DFT results

## Rb2TiWN4 (space group I-4), +2% biaxial strain in the (001) plane
LAK results
hole mass (harmonic mean over directions): 0.730 m_e

## Ca1 In2 Te4 (space group I422)
PBEsol results
hole mass (harmonic mean over directions): 0.235 m_e

## Mg3N2 (space group P-3m1), -3% biaxial strain in the (11-20) plane
PBEsol results
hole mass (harmonic mean over directions): 0.428 m_e
energy relative to the unstrained cell: 14.04 meV/atom
mean in-plane stress, positive in tension: -6.416 GPa

## CrHfF6 (space group I4/mmm)
r²SCAN results
remark: doubtful
hole mass (harmonic mean over directions): 2.287 m_e

## Ca2 F2 Te1 (space group P-3m1), (11-20) in-plane biaxial strain of -1%
LDA results
remark: doubtful
hole mass (harmonic mean over directions): 0.555 m_e

## Mg1 Pb1 Se3 Sn1 (space group P21/m)
SOGGA results
hole mass (harmonic mean over directions): 0.183 m_e

## TaNbN2 (space group Imm2), -3% biaxial strain in the (001) plane
vdW-DF2 results
remark: doubtful: the gap is so narrow that the bands may be inverted
hole mass (harmonic mean over directions): 0.825 m_e

## C3H5NS2 (space group P-1), external pressure of 3 GPa
r²SCAN results
hole mass (harmonic mean over directions): 1.040 m_e

## C18H12N2Se2 (space group C2)
r2SCAN+D3(BJ) results
hole mass (harmonic mean over directions): 2.300 m_e

## La1 Lu2 O7 Ta1 (space group Cmcm)
SCAN+rVV10 results
hole mass (harmonic mean over directions): 1.470 m_e
median energy of the optical transitions: 9.091 eV

## C6H12Se2 (space group P-1), external pressure of 0.5 GPa
rVV10 results
remark: doubtful
hole mass (harmonic mean over directions): 3.519 m_e

## NaCdI3 (space group R-3)
vdW-DF2 results
hole mass (harmonic mean over directions): 1.304 m_e

## P4Se2S3 (space group C2/c)
r2SCAN+rVV10 results
hole mass (harmonic mean over directions): 0.736 m_e
median energy of the optical transitions: 4.301 eV

## S5 Se1 Zn6 (space group R3m)
PBEsol results
hole mass (harmonic mean over directions): 0.403 m_e

## C1 Cl1 N1 (space group I4mm)
N12 results
remark: doubtful
hole mass (harmonic mean over directions): 2.006 m_e

## WS2 (space group P-6m2), at 1.5 GPa
rVV10 results
hole mass (harmonic mean over directions): 0.842 m_e
expt.: WS2 (single layer, P63/mmc): hole mass 0.4 m_e (monolayer, film, 110 K, ARPES)

## indium oxide (space group Cmc21), (001) in-plane biaxial strain of +1.5%
HSEsol results
remark: doubtful
hole mass (harmonic mean over directions): 2.815 m_e

## C4H6 (space group C2/m)
TASK results
remark: doubtful
hole mass (harmonic mean over directions): 1.398 m_e

## Al1 P1 Se1 Zn1 (space group R3m)
PBEsol results
hole mass (harmonic mean over directions): 0.296 m_e
shear modulus (Hill average): 37.39 GPa
Young's modulus (Hill average): 96.31 GPa
elastic constant C11: 133.4 GPa
elastic constant C12: 50.80 GPa

## defect chalcopyrite HgIn2Te4
PBEsol results
hole mass (harmonic mean over directions): 0.115 m_e

## Al1 Ga4 In1 P6 (space group Pmm2), under uniaxial strain of +3% in the [001] direction
r²SCAN results
hole mass (harmonic mean over directions): 0.249 m_e
energy relative to the unstrained cell: 5.721 meV/atom
uniaxial stress, positive in tension: 3.027 GPa

## YScIn2N4 (space group I-4m2)
r²SCAN results
remark: doubtful
hole mass (harmonic mean over directions): 0.818 m_e

## cubic calcium metasilicate perovskite (space group Pm-3m), external pressure of 9 GPa
PBEsol results
hole mass (harmonic mean over directions): 0.842 m_e

## Ge1 O4 Si1 (space group Fdd2), under uniaxial strain of +3% in the [001] direction
GLLB-SC results
hole mass (harmonic mean over directions): 2.789 m_e

## MnGe2SSe2 (space group Imm2)
PBEsol results
remark: doubtful: the gap is so narrow that the bands may be inverted
hole mass (harmonic mean over directions): 0.090 m_e

## Hf1 O6 Sc2 Sr1 (space group R-3)
PBEsol results
remark: doubtful
hole mass (harmonic mean over directions): 2.764 m_e

## Ca2 Ge4 S3 Se3 (space group P2/m)
PBEsol results
hole mass (harmonic mean over directions): 0.207 m_e
shear modulus (Hill average): 42.32 GPa
Young's modulus (Hill average): 104.0 GPa
Poisson's ratio (Hill average): 0.229
longitudinal speed of sound in a polycrystal: 5.189 km/s

## HZO (space group Pc)
PBEsol results
hole mass (harmonic mean over directions): 1.811 m_e

## C3H3BrN2O3 (space group P21/m)
LDA results
hole mass (harmonic mean over directions): 2.339 m_e

## Al6 As6 Ga1 N1 (space group Cm)
PBEsol results
remark: doubtful: the gap is so narrow that the bands may be inverted
hole mass (harmonic mean over directions): 0.360 m_e

## Hg1 S7 Zn6 (space group R3m)
mTASK results
hole mass (harmonic mean over directions): 0.677 m_e

## cadmium cyanamide (space group R-3m), (0001) in-plane biaxial strain of -0.8%
vdW-DF-cx results
remark: doubtful
hole mass (harmonic mean over directions): 0.835 m_e